Computed values

rhombohedral WAcN$_{3}$ in R3c was studied in r²SCAN, where its formation energy equals -1.20 eV per atom.
orthorhombic LaAsS in Pnma was studied in r2SCAN+rVV10, where its volume equals 23.9 Å³ per atom.
triclinic Sc$_{8}$MgSiS$_{10}$ in P-1 was studied in LDA, where its density equals 3.29 g/cm³, its energy above competing phases equals 69 meV/atom and its states at Fermi level equals 0.23 per eV per atom.
hexagonal Ta$_{3}$SnO$_{6}$ in P6$_{3}$ was studied in r²SCAN, where its formation energy equals -2.32 eV per atom.
Within r²SCAN, orthorhombic manganese aluminum(111) in Pmma is found to have a surface energy of 1.59 J/m².
cubic InIrTaLi in F-43m was studied in r²SCAN, where its shear modulus equals 83 GPa and its Young's modulus equals 214 GPa.
cubic SbB$_{3}$O$_{6}$ in Pa-3 was studied in r²SCAN, where its shear modulus equals 4 GPa and its Young's modulus equals 11 GPa.
rhombohedral YKCs$_{2}$H$_{6}$ in R-3m was studied in an estimate of Ce³⁺'s light (r2SCAN+U ΔSCF and a learned potential's force constants), where its estimated Stokes shift of Ce³⁺ equals 0.37 eV and its estimated width of each of Ce³⁺'s two emission bands at 300 K equals 362 meV.
Within r2SCAN+rVV10, Rb3Li2CuSb2 in R-3m is found to have a density of 3.99 g/cm³, an energy above competing phases of 103 meV/atom and a cohesive energy of 2.37 eV/atom.
rhombohedral Al$_{3}$ZnCu$_{2}$RhNi in R3m was studied in HSEsol, where its volume equals 12.5 Å³ per atom.
rhombohedral CrNaF$_{6}$(101) in R-3 was studied in r2SCAN+U, where its surface energy equals 0.12 J/m².
orthorhombic gadolinium chromite in Pnma was studied in a learned potential, on slabs that it relaxed and DFT didn't, where its mean surface energy of the equilibrium shape, from slabs that a learned potential relaxed and DFT didn't equals 1.85 J/m², its share of the equilibrium shape on its main form of face, from slabs that a learned potential relaxed and DFT didn't equals 62 %, its flatness of the equilibrium shape, from slabs that a learned potential relaxed and DFT didn't equals 1.03, its elongation of the equilibrium shape, from slabs that a learned potential relaxed and DFT didn't equals 1.01 and its sphericity of the equilibrium shape, from slabs that a learned potential relaxed and DFT didn't equals 0.93.
Within r2SCAN+U, hexagonal CoBa$_{2}$SbO$_{6}$ in P-6m2 is found to have a bulk modulus of 118 GPa.
Within r²SCAN, monoclinic HfSm$_{2}$N$_{3}$(101) in P2$_{1}$/m (remark: on (101), N next to Sm, H to N) is found to have an energy of NH3's fragments side by side in r2SCAN of -1.18 eV.
Within r²SCAN, monoclinic Sn$_{6}$Ag$_{3}$Cu$_{3}$Pt$_{4}$Sc$_{10}$Sb$_{4}$ in P2 is found to have a shear modulus of 52 GPa and a Young's modulus of 134 GPa.
rhombohedral tin disulfide in R-3m was studied in r2SCAN+rVV10, where its formation energy equals -0.52 eV per atom. When SnS2 (P-3m1) is measured, the formation enthalpy is -153 kJ/mol.
Within r2SCAN+rVV10, orthorhombic LiSbSeS in Pnma is found to have a Young's modulus of 29 GPa.
Within r²SCAN, trigonal WGa$_{2}$Ba$_{3}$O$_{9}$ in P-3m1 is found to have a density of 7.53 g/cm³, an energy above competing phases of 48 meV/atom and a cohesive energy of 5.69 eV/atom.
Within r2SCAN+rVV10, orthorhombic AlNaCs$_{2}$As$_{2}$ in Ibam is found to have a volume of 30.4 Å³ per atom.
Within r²SCAN, trigonal Zr$_{2}$LaCN$_{2}$(01-13) in P-3m1 is found to have a work function of 2.10 eV.
Within r²SCAN, CuAl2-type diiron boride(103) is found to have a surface energy of 2.86 J/m².
M-niobium pentoxide in I4/mmm was studied in r²SCAN, where its density equals 4.44 g/cm³, its energy above competing phases equals 16 meV/atom and its cohesive energy equals 6.74 eV/atom. Measurements on it find a density of 4.4 g/cm³ (M, X-ray density). Measurements on Nb2O5 (phase not stated) find a cohesive energy of 6.85 eV per atom (atomization enthalpy at 298 K, from measured heats, thermochemical cycle).
orthorhombic Ni$_{4}$LaCaSi$_{4}$ in Cmmm was studied in r²SCAN, where its density equals 5.53 g/cm³, its energy above competing phases equals 6 meV/atom, its cohesive energy equals 5.04 eV/atom and its states at Fermi level equals 0.64 per eV per atom.
Within r2SCANh, triclinic Mo$_{6}$La$_{4}$O$_{23}$Te in P1 is found to have a theoretical band gap of 2.70 eV.